First-principles data

tetragonal Ge1 Nb1 Sc1(001) surface [I4/mmm], slab thickness = 7.4 Å by HSE12 -> density of states within about 0.2 eV of the Fermi energy 0.289 states/eV per atom
GaAl7P8 [P-42m], Si substituting for Al (site 2 of 4), 1 in 14 by r2SCAN (remark: doubtful) -> total magnetization of the cell 0.179 μB, maximum site-projected spin moment 0.020 μB
Mg6Ga2N [Fm-3m], (111) surface, 19.8 Å film by rev-vdW-DF2 (remark: doubtful: it includes the strain energy of another functional's geometry) -> surface energy γ 0.7 J m⁻²
monoclinic O3 Pb1 Ti1 [P2_1/m], V_O^0 (2-fold site), 30 atoms per supercell, pure elements as reference by BEEF-vdW (remark: doubtful: it includes the strain energy of another functional's geometry) -> defect formation energy 4.5 eV
Na2SnICl3 [Amm2] by PBEsol (remark: doubtful) -> average high-frequency dielectric constant 3.865, directionally averaged long-wavelength refractive index 1.966
rock salt PbSe [Fm-3m], Si_Pb, x_Si = 6.25% by mTASK -> calculated maximum bandgap in the neighbourhood of the Fermi energy 0.980 eV, calculated energy separation between the highest filled and lowest empty states 0.980 eV [experiment: undoped PbSe (Fm-3m): band gap = 0.27 eV (powder, diffuse reflectance)]
tetragonal Au1 Ga1 Mg2 Sr1(100) surface [I4mm], slab thickness = 4.4 Å by PET-OMAD-S (machine-learned potential) -> surface energy γ 0.8 J m⁻²
SnGe2Si3C2 [Pm] by r2SCAN -> calculated E_gap 0.0 eV
tetragonal Sr4 Te5 Y1(110) surface [I4/m], slab thickness = 21.7 Å by r2SCAN -> mean nearest-neighbour (NN) spacing 3.191 Å, vertical distance between the film's topmost and bottommost nuclei 20.46 Å, min. internuclear distance 3.113 Å
monoclinic S4 Se2 Sn2 Ta1 [C2/m], Se_i^0, 27-atom simulation cell by LDA -> density of states within about 0.4 eV of the Fermi energy 0.265 states/eV per atom
At1 La1 O1, S_O in a sheet, 1/8 substitution by HSE06 -> calculated maximum bandgap in the neighbourhood of the Fermi energy 4.138 eV, calculated energy separation between the highest filled and lowest empty states 4.138 eV
PtTe [R-3m], I substituting for Te, 1 in 26 by r2SCAN+D3(BJ) -> density of states within about 0.4 eV of the Fermi energy 0.419 states/eV per atom
tetragonal Ag8 Pd1 [I4/mmm] by HSE06 (remark: doubtful: it includes the strain energy of another functional's geometry) -> ΔH_f 0.0 eV/atom
tetragonal Fe1 Ti4(100) surface [I4/m], slab thickness = 14.1 Å by r2SCAN -> work function Φ 3.8 eV
orthorhombic C5 Ge2 Si7 [Imm2], V_Si^0 (site 3 of 4), 28 atoms per supercell, pure elements as reference by r2SCAN+SOC (remark: doubtful: it includes the strain energy of another functional's geometry) -> defect formation energy 0.8 eV
W2Se3Te [Pmm2], Bi substituting for W (site 1 of 4), 1 in 8 by HSE06 -> calculated energy separation between the highest filled and lowest empty states 0.000 eV, total magnetization of the cell 1 μB, maximum site-projected spin moment 0.356 μB
Nb2AlC MAX phase, Sb_Al, 1/8 substitution by PBEsol (remark: doubtful) -> ΔE_sub 0.4 eV
triclinic Al2 Au8 Mg1 [P-1], Mg_i^0, 33 atoms per supercell, pure elements as reference by PBEsol -> defect formation energy -0.6 eV
ZrTi3N4 [I4/mmm], (100) surface, 10.8 Å film by HSE06 -> density of states within about 0.2 eV of the Fermi energy 0.332 states/eV per atom
cubic Co1 Ga1 Rh2 V12 [Fm-3] by MS-PBEl (remark: doubtful: it includes the strain energy of another functional's geometry) -> ΔH_f -0.3 eV/atom
tetragonal Pd5 Se1 Zn1 [P4/mmm], Ag_Pd (12-fold site), 1/20 substitution by PBEsol -> length of lattice vector a 3.943 Å, cell parameter along the c axis 6.902 Å, mean distance between the dopant and its 12 nearest neighbours 2.766 Å, volume change per atom 0.618 %
tetragonal Fe2 Ga1 Ni1 [I4/mmm] by HSE06 (remark: doubtful: it includes the strain energy of another functional's geometry) -> ΔH_f -0.2 eV/atom
La4RuIr [Cmmm], (100) surface, 4.7 Å film by PBEsol -> surface energy γ 0.9 J m⁻²
tetragonal Cd4 Mn1 S4 Se1(100) surface [I-4], slab thickness = 4.6 Å by r2SCAN -> electron affinity (EA) 4.7 eV